Computed values

BaRhSbF in P4/nmm / PBEsol / N(E) within ~0.4 eV of EF: 0.473 states/eV per atom
Cd6S4SeTe in P3m1 / r2SCAN / lattice parameter a: 4.269 Å / lattice parameter c: 20.89 Å
pyrite-type palladium diselenide, (010)-oriented surface, t_film = 9.0 Å / HSE06 / computed bandgap energy: 0.0 eV [expt.: bulk PdSe2 (layered pentagonal, Pbca): band gap 0.49 eV (300 K, photoconductor spectral response)]
Ga5NPAs3 in Cm, (010)-oriented surface, t_film = 3.8 Å / PBEsol / ionization energy: 5.5 eV
Ba2Ag2AsSb in P-6m2, (11-20)-oriented surface, t_film = 9.4 Å / PBEsol / computed minimum vertical band gap: 0.556 eV
SiGe3N4O2 in P1, neutral vacancy on the N sublattice (site 4 of 4), 30-atom simulation cell / PBEsol (remark: doubtful: the cell isn't fully relaxed) / net spin magnetisation per cell: 1 μB / maximum atom-resolved spin moment: 0.144 μB
BaAu4As2 in C2/m, (100)-oriented surface, t_film = 8.0 Å / HISS / N(E) within ~0.2 eV of EF: 0.141 states/eV per atom
Sc2PdAg in Fm-3m, (110)-oriented surface, t_film = 4.7 Å / HSE06 / N(E) within ~0.2 eV of EF: 0.749 states/eV per atom
La5Ag2Zn in I4/mcm, neutral La vacancy (14-fold site), 32-atom cell, from the pure elements / r2SCAN / E_form: 1.3 eV
Rb3LuF6 in C2/m, (010)-oriented surface, t_film = 9.9 Å / HISS / ionization energy: 9.5 eV
Sr2Zn3Al in P-6m2 / SG4 / V/N: 25 Å³ per atom
InSeO3F in P-1, (001)-oriented surface, t_film = 13.1 Å / r2SCAN (remark: doubtful: it includes the strain energy of another functional's geometry) / γ_surf: 0.4 J m⁻²